Calculated properties

Crystal, Symmetry, Case, lab value, Method, Remark, Result
EuSrO2, P2/m, +3.6% axial strain along [001] at fixed cross-section, -, HSEsol, -, largest local magnetic moment (spin contribution) 6.773 μB
VAsBr, -, sheet, -, DFT-PBE, doubtful: the smearing may have much effect on the result, largest local magnetic moment (spin contribution) 0.670 μB
CuMn2SbSe4, Cm, -, -, DFT-PBEsol, -, largest local magnetic moment (spin contribution) 3.925 μB
monoclinic copper(II) fluoride, -, uniaxially strained by -1.5% along [001], "unstrained CuF2 (monoclinic distorted rutile, P21/c): ordered moment 0.75 μB (for Cu, neutron powder diffraction)", DFT-r2SCAN, not the ground state, largest local magnetic moment (spin contribution) 0.788 μB
LiMnAs, P4/nmm, -, "ordered moment 3.72 μB (tetragonal, antiferromagnetic, for Mn, 1.6 K, neutron powder diffraction)", DFT-PBE, -, largest local magnetic moment (spin contribution) 4.090 μB
LiFeSnO4, Imma, -, -, DFT-r2SCAN, -, largest local magnetic moment (spin contribution) 4.150 μB
MnSnTe3, R3, -, -, DFT-HSE06, -, largest local magnetic moment (spin contribution) 4.300 μB
EuAgBi, P63/mmc, -, -, DFT-PBEsol, -, largest local magnetic moment (spin contribution) 6.599 μB
CdMnTe2, Cm, shear strain of +1.5% between the [100] and [010] directions, -, rSCAN, -, largest local magnetic moment (spin contribution) 4.213 μB
Li4CuCoO4, P2/m, -, -, DFT-PBEsol, -, largest local magnetic moment (spin contribution) 0.985 μB
KNaFeF4, Amm2, keeping the KNaMnF4 lattice, -, DFT-PBEsol, -, largest local magnetic moment (spin contribution) 3.470 μB
RbFeTe2, C2/c, +1.5% (100) biaxial strain, -, WC, -, largest local magnetic moment (spin contribution) 2.865 μB
CoGaSn2, Cmce, -, -, DFT-PBE, -, largest local magnetic moment (spin contribution) 0.000 μB
HfV3O8, P-4m2, -, -, AM05, -, largest local magnetic moment (spin contribution) 1.065 μB
Zr11VO24, Pmm2, +1% (001) biaxial strain, -, DFT-PBE, -, largest local magnetic moment (spin contribution) 0.730 μB; strain energy 3.410 meV atom⁻¹; mean biaxial stress (tension positive) 4.749 GPa
Fe3Ga2C, P4132, -, -, DFT-PBE, -, largest local magnetic moment (spin contribution) 1.510 μB
Gd5Cu2Hg, I4/mcm, -, -, PBE+U, -, largest local magnetic moment (spin contribution) 7.120 μB
CsBe3NiF9, P-6c2, -, -, DFT-r2SCAN, -, largest local magnetic moment (spin contribution) 1.790 μB
Ca3Mn2O7, Cmcm, -2.4% biaxial strain in the (001) plane, -, DFT-PBEsol, -, largest local magnetic moment (spin contribution) 2.587 μB; mean biaxial stress (tension positive) -8.922 GPa
LiNi5F12, Cmmm, -, -, DFT-r2SCAN, -, largest local magnetic moment (spin contribution) 1.960 μB
RbCrW2O8, P-3m1, -, -, DFT-r2SCAN, -, largest local magnetic moment (spin contribution) 2.810 μB
A-type neodymium oxide, -, -, "ordered moment 1.87 μB (trigonal A-type, ceramic, for Nd, 0.28 K, neutron powder diffraction)", DFT-PBEsol, -, largest local magnetic moment (spin contribution) 2.826 μB
TiHf2NbO8, P2, -, -, DFT-PBEsol, -, largest local magnetic moment (spin contribution) 0.420 μB
Y2SbVO7, Imma, -, -, PBE+U, -, largest local magnetic moment (spin contribution) 1.880 μB